Computed values

crystal & space group & system & method & remark & result & observed \\
\hline
SiGe & #44 & +2% equibiaxial strain in (001), other strain components zero & GGA-PBE & - & lowest optical phonon at the zone centre (negative if imaginary) 63.85 cm⁻¹ & - \\
Ni3GeSi2 & P21/m & - & GGA-PBEsol & - & shortest distance from Ge to its first shell of neighbours 2.345 Å; longest distance from Ge to its first shell of neighbours 2.714 Å & - \\
CaF2-type CoSi2 & - & - & GGA-PBE & - & volume 12.8 Å³/atom & volume 12.87 Å³/atom (diffraction) \\
Mg4Zn3O7 & #44 & +3% equibiaxial strain in (010) & GGA-PBE & - & energy relative to the unstrained cell 11.97 meV/atom; mean in-plane stress, positive in tension 6.217 GPa & - \\
KCu3MnS4 & #215 & - & HSEsol & - & calculated band gap 0.00 eV & - \\
Pd2Si & P63/mmc & at 1.5 GPa & r²SCAN & - & volume 14.0 Å³/atom & Pd2Si (P-62m) at ambient pressure: volume 13.94 Å³/atom (diffraction) \\
MoVSe4 & #187 & - & rSCAN & - & net moment 0.17 μB/atom & - \\
Ru2FePb & #225 & - & GGA-PBE & - & mean Fermi velocity 3.820 10⁵ m/s; shear modulus (Hill average) 69.24 GPa; Young's modulus (Hill average) 184.6 GPa; elastic constant C11 254.6 GPa; elastic constant C12 148.6 GPa; elastic constant C44 82.82 GPa & - \\
SmLaRh2Cu2 & #44 & - & PBE+U & - & density of states within about 0.2 eV of the Fermi level 0.596 states/eV per atom; spin polarisation near the Fermi level 2.44 %; largest spin moment on one atom 5.814 μB & - \\
HgMn5Se2Te4 & #156 & - & PET-OMat-S (machine-learned potential) & - & shear modulus (Hill average) 10.55 GPa; Young's modulus (Hill average) 28.77 GPa; elastic constant C11 48.85 GPa; elastic constant C12 28.62 GPa; elastic constant C13 26.64 GPa; elastic constant C33 53.11 GPa & - \\
EuGe2-type CaSi2 & - & - & vdW-DF & - & density of states within about 0.2 eV of the Fermi level 0.141 states/eV per atom; energy relative to the R-3m structure 21.84 meV/atom & - \\
SnGeTe2 & #12 & -1.5% equibiaxial strain in (100) & PET-MAD-S 1.6 (machine-learned potential) & - & energy relative to the unstrained cell 2.199 meV/atom; mean in-plane stress, positive in tension -0.799 GPa & - \\
TiVO4 & #7 & -0.75% uniaxial deformation along [010] & GGA-PBEsol & - & longest distance from Ti to its first shell of neighbours 2.116 Å; mean transverse strain 0.298 % & - \\
InCuPtSn & F-43m & - & SevenNet-l3i5 (machine-learned potential) & without LO-TO splitting & top optical phonon 128 cm-1 & - \\
ScInN2 & #166 & - & GGA-PBEsol & - & mean electron mass 0.69 m_e & - \\
TaAl5 & #167 & +2.25% uniaxial deformation along [0001] & GGA-PBEsol & doubtful & energy relative to the unstrained cell 5.955 meV/atom & - \\